{"compound": "Ni₂PtCo₃", "space_group": "P3m1", "method": "v2-sregTM", "density of states within about 0.2 eV of the Fermi level [states/eV per atom]": 0.980, "spin polarisation near the Fermi level [%]": -68.76, "largest spin moment on one atom [μB]": 1.857}
{"compound": "Cu₃Sb", "space_group": "P6₃/mmc", "method": "DFT-r2SCAN", "resistivity at 300 K [μΩ cm]": 18.4}
{"compound": "Zn₂CuRu", "space_group": "P4/mmm", "method": "vdW-DF3-opt1", "remark": "without LO-TO splitting", "highest zone-center phonon [cm-1]": 266}
{"compound": "BiSn₂SbS₅", "space_group": "R3m", "method": "vdW-DF-cx", "density of states within about 0.2 eV of the Fermi level [states/eV per atom]": 0.139}
{"compound": "Ir₃Co₂Ti₃", "space_group": "P6̄2m", "system": "uniaxial strain ε = -3.6% along [0001]", "method": "DFT-r2SCAN", "mean transverse strain [%]": 0.948}
{"compound": "Li₆SbO₅I", "space_group": "F4̄3m", "method": "DFT (LDA)", "hole mass (harmonic mean over directions) [m_e]": 2.146}
{"compound": "CsCl-type CuY", "method": "PET-OMAD-S (machine-learned potential)", "volume [Å³/atom]": 20.1}
{"compound": "Ga5Al3P8", "space_group": "P3m1", "method": "GFN1-xTB (tight binding)", "bulk modulus [GPa]": 69}
{"compound": "IrSi", "space_group": "P4/nmm", "method": "DFT-HSE06", "theoretical band gap [eV]": 0.00}
{"compound": "GaRuAl", "space_group": "Pmmm", "method": "DFT-HSE06", "formation energy [eV/atom]": -0.55}
{"compound": "Pb3ZnSe2Te2", "space_group": "Amm2", "method": "DFT-PBEsol", "formation energy [eV/atom]": -0.39}
{"compound": "Rh₃V", "space_group": "Pm3̄m", "method": "DFT (LDA)", "remark": "without LO-TO splitting", "highest zone-center phonon [cm-1]": 240}
{"compound": "AlTe", "space_group": "R-3m", "method": "HSE06+D3(BJ)", "theoretical smallest direct gap [eV]": 2.242}
{"compound": "Zn₆Au₃CdRh₂", "space_group": "I4mm", "method": "SOGGA", "volume [Å³/atom]": 14.7}
{"compound": "TlAsF₆", "space_group": "R3̄", "system": "under biaxial strain of -1.5% in the (112̄0) plane", "measured": "unstrained TlAsF6 (R-3): c = 7.59 Å (powder XRD)", "method": "DFT-r2SCAN", "lattice constant c [Å]": 7.412, "density [g/cm³]": 5.499, "mean distance to the nearest neighbour [Å]": 1.888, "shortest distance from As to its first shell of neighbours [Å]": 1.741, "longest distance from As to its first shell of neighbours [Å]": 1.743, "strain normal to the (11-20) plane [%]": 0.946}
{"compound": "MgNiCo₂N", "space_group": "P4/mmm", "method": "DFT-HSE06", "remark": "doubtful: the cell isn't fully relaxed", "magnetic moment [μB/atom]": 0.62}
{"compound": "Al₂Pt₃Mo", "space_group": "P4/mmm", "method": "HSE12s", "lowest optical phonon at the zone centre (negative if imaginary) [cm⁻¹]": 50.16}
{"compound": "half-Heusler RhScTe", "method": "DFT-r2SCAN", "volume [Å³/atom]": 20.6}
{"compound": "HgCu₂LaSi", "space_group": "I4mm", "system": "same cell size and shape as LaZn₂HgSi", "method": "DFT-r2SCAN", "remark": "without LO-TO splitting", "highest zone-center phonon [cm-1]": 297}
{"compound": "ZnIrCo₂", "space_group": "P4/mmm", "method": "BEEF-vdW", "volume [Å³/atom]": 12.9}
{"compound": "Sr2PdPt", "space_group": "R3m", "system": "on the lattice of Sr2PdCu", "method": "DFT-HSE06", "lowest optical phonon at the zone centre (negative if imaginary) [cm⁻¹]": 75.32}
{"compound": "Rb2MgCdF6", "space_group": "Fm-3m", "system": "+1.5% biaxial strain in the (001) plane", "method": "DFT-PBEsol", "energy relative to the unstrained cell [meV/atom]": 2.726, "mean in-plane stress, positive in tension [GPa]": 1.869}
{"compound": "InHgI", "space_group": "F4̄3m", "method": "DFT-PBEsol", "hole mass (harmonic mean over directions) [m_e]": 0.204, "elastic constant C11 [GPa]": 24.50, "elastic constant C12 [GPa]": 14.15, "elastic constant C44 [GPa]": -1.45}
{"compound": "CdMgSi₂P₄", "space_group": "I4̄", "method": "DFT-r2SCAN", "remark": "without LO-TO splitting", "highest zone-center phonon [cm-1]": 480}
{"compound": "GaB₂NP₂", "space_group": "P3m1", "method": "DFT-r2SCAN", "formation energy [eV/atom]": -0.52}
{"compound": "hexagonal WSi₂", "system": "under biaxial strain of +2% in the (101̄0) plane", "measured": "unstrained WSi2 (I4/mmm): volume 13.48 Å³/atom (diffraction)", "method": "PET-MAD-S 1.6+D3(BJ) (machine-learned potential)", "volume [Å³/atom]": 13.5}
{"compound": "Ag₂Ba₂SeTeCl₂", "space_group": "P4mm", "method": "DFT-HSE06", "theoretical smallest direct gap [eV]": 2.341}
{"compound": "ordered Ta₁.₅Nb₂.₅Au", "space_group": "Amm2", "method": "AM05", "density of states within about 0.4 eV of the Fermi level [states/eV per atom]": 0.968}
{"compound": "GaIn₄P₂Sb₃", "space_group": "R3m", "system": "(0001) biaxial strain, ε∥ = +2.4%, ε⊥ = 0", "method": "PET-OMat-S (machine-learned potential)", "energy relative to the unstrained cell [meV/atom]": 10.71, "mean in-plane stress, positive in tension [GPa]": 2.195}
{"compound": "SnGa₄Ge₃Se₄", "space_group": "Cm", "method": "rVV10", "energy of mixing from GaGeSe and GaSnSe in the R-3m structure [meV/atom]": 3.473}
{"compound": "MgCa₂H₆", "space_group": "P3̄m1", "method": "DFT-HSE06", "density [g/cm³]": 1.963, "mean distance to the nearest neighbour [Å]": 2.017, "lattice constant a [Å]": 5.283, "lattice constant c [Å]": 3.868, "mean distance from the Ca site to its 12 nearest neighbours [Å]": 2.511}
{"compound": "In2O3", "space_group": "C2/m", "method": "DFT-r2SCAN", "mean distance from the In site to its first shell of neighbours [Å]": 2.255}